DFT results

PET-MAD (a learned potential that was trained on r2SCAN), at its own relaxed structure and not DFT's gives grossite (CaAl4O7) a formation energy from the elements of -3.32 eV/atom. Experiment gives CaAl4O7 (C2/c) a formation enthalpy of -4026 kJ/mol (298 K, Barin's thermochemical tables).
r²SCAN gives Fe2BP3O12 in P6_3/m, hexagonal a formation energy from the elements of -2.20 eV/atom.
HSEsol predicts that AgPd(IO3)3 in P-1 has a formation energy from the elements of -0.27 eV/atom.
r2SCAN+D3 predicts that D03 Fe3Ga has a formation energy from the elements of -0.08 eV/atom.